Calculated properties

Crystal	Symmetry	Case	measured	Functional	Remark	Result
Zr3Sn	No. 225	+4.5% axial strain along [111] at fixed cross-section	-	PBEsol	-	mean distance to the nearest neighbour 3.037 Å; shortest distance from Sn to its first shell of neighbours 3.054 Å; longest distance from Sn to its first shell of neighbours 3.130 Å
cubic cesium trichlorostannate	-	-	a = 5.504 Å (diffraction); CsSnCl3 (monoclinic, P21/c): density 3.45 g/cm³ (single crystal, directly measured density)	PBEsol	-	density 3.524 g/cm³; mean distance to the nearest neighbour 2.992 Å; lattice constant a 5.525 Å; mean distance from the Cl site to its 2 nearest neighbours 2.763 Å
SrPbTi2O6	I4mm	-0.75% uniaxial strain along [001]	-	MACE-MPA-0 (machine-learned potential)	-	energy relative to the unstrained cell 0.125 meV/atom; uniaxial stress, positive in tension -0.448 GPa
Ga2AlBN4	No. 6	-	-	LDA	doubtful: it includes the strain energy of another functional's geometry	formation energy -1.1 eV per atom
In2PAs	No. 115	-	-	r2SCAN	-	theoretical band gap 0.5 eV
B2 PdIn	-	pressurized to 2.5 GPa	PdIn (Pm-3m) at ambient pressure: a = 3.243 Å	PBEsol	-	lattice constant a 3.230 Å; density 10.90 g/cm³; mean distance to the nearest neighbour 2.797 Å; shortest distance from In to its first shell of neighbours 2.797 Å; longest distance from In to its first shell of neighbours 2.797 Å; change in volume -1.723 %
LaScTa2O8	P2	-	-	GW (G0W0 from PBE)	-	theoretical smallest direct gap 5.754 eV
In3P2As	No. 156	-	-	PET-OMAD-S (machine-learned potential)	-	bulk modulus 61 GPa
MgHgF4	No. 65	+0.8% isotropic strain within the (100) plane	-	PBE	-	lowest optical phonon at the zone centre (negative if imaginary) 37.88 cm⁻¹; mean electronic relative permittivity 2.650
MgZnO2	No. 166	under uniaxial strain of -2% in the [0001] direction	MgZnO2 (alloy, P63mc): band gap 4.5 eV (film)	GW (G0W0 from PBE)	-	theoretical smallest direct gap 5.038 eV
HfZr3S8	No. 121	pressurized to 1 GPa	-	PBE	-	volume 21 Å³ per atom
Na4Mn4PAs3	No. 25	-	-	PET-OMat-S (machine-learned potential)	-	formation energy -0.4 eV per atom
HfCo3B2	P6/mmm	-	-	LDA	doubtful: it includes the strain energy of another functional's geometry	formation energy -0.7 eV per atom
PbHfCSn	No. 160	-	-	PET-OMAD-S (machine-learned potential)	doubtful: it includes the strain energy of another functional's geometry	formation energy 0.2 eV per atom
rock-salt germanium monosulfide	-	-	GeS (Pnma): volume 20.48 Å³/atom (diffraction)	PBE	-	volume 20 Å³ per atom
MnVAsP	No. 156	pressurized to 4.5 GPa	-	PBEsol	-	lattice constant a 3.149 Å; lattice constant c 6.109 Å; density 6.701 g/cm³; mean distance to the nearest neighbour 2.328 Å; shortest distance from V to its first shell of neighbours 2.369 Å; longest distance from V to its first shell of neighbours 2.465 Å
Pd3TeSe5	No. 156	-	-	PBE+D3(BJ)	-	density of states within about 0.2 eV of the Fermi level 0.445 states/eV per atom
GeSi4C5	No. 82	-	-	GFN1-xTB (tight binding)	doubtful	electron effective mass 0.41 electron masses
SiO2	I4/mmm	at 12 GPa	SiO2 (P3221) at ambient pressure: volume 13.03 Å³/atom (diffraction)	non-SCC DFTB (tight binding)	-	volume 15 Å³ per atom
LiAuB2C2	No. 164	-	-	rev-vdW-DF2	-	formation energy 0.0 eV per atom
Ir2Pd	No. 139	under uniaxial strain of -1.5% in the [001] direction	-	PBE	-	density of states within about 0.2 eV of the Fermi level 1.298 states/eV per atom; energy relative to the unstrained cell 2.426 meV/atom; uniaxial stress, positive in tension -3.822 GPa
B2 HfRu	-	-	-	r2SCAN	without LO-TO splitting	highest zone-center phonon 170 cm⁻¹
MoSn2S6	No. 12	under uniaxial strain of -1% in the [100] direction	-	r2SCAN+rVV10	-	density of states within about 0.2 eV of the Fermi level 0.227 states/eV per atom; spin polarisation near the Fermi level 39.07 %; largest spin moment on one atom 1.487 μB
Cu2SSe	No. 156	-	-	PBEsol	-	formation energy -0.2 eV per atom
CuSnO2	-	2D sheet, biaxially strained in plane by -1.5%	-	PBEsol	-	energy relative to the unstrained cell 6.499 meV/atom; mean in-plane stress, positive in tension -1.862 N/m
In8Te2Se3S3	Pm	-	-	PBE+D3(BJ)	-	shortest distance from S to its first shell of neighbours 2.530 Å; longest distance from S to its first shell of neighbours 2.571 Å
NbReS2Se2	No. 187	under uniaxial strain of +1% in the [1-100] direction	-	r2SCAN+D3(BJ)	-	lattice constant a 3.369 Å; lattice constant c 12.28 Å; density 6.947 g/cm³; mean distance to the nearest neighbour 2.488 Å; shortest distance from Re to its first shell of neighbours 2.404 Å; longest distance from Re to its first shell of neighbours 2.412 Å
MgZnTi2O6	No. 146	+1% isotropic strain within the (0001) plane	-	WC	doubtful: it includes the strain energy of another functional's geometry	energy relative to the unstrained cell 6.276 meV/atom
Mn2FeNi9	No. 123	-	-	MEAM (force field)	without LO-TO splitting	highest zone-center phonon 314 cm⁻¹
RuPtPd4Si6	No. 121	-	-	LDA	-	volume 15 Å³ per atom
Ni4P3S5	R3	-	-	MACE-MPA-0 (machine-learned potential)	-	lowest optical phonon at the zone centre (negative if imaginary) 130.7 cm⁻¹
TiSeTe	P3m1	-	-	PBE+D3(BJ)	-	volume 23 Å³ per atom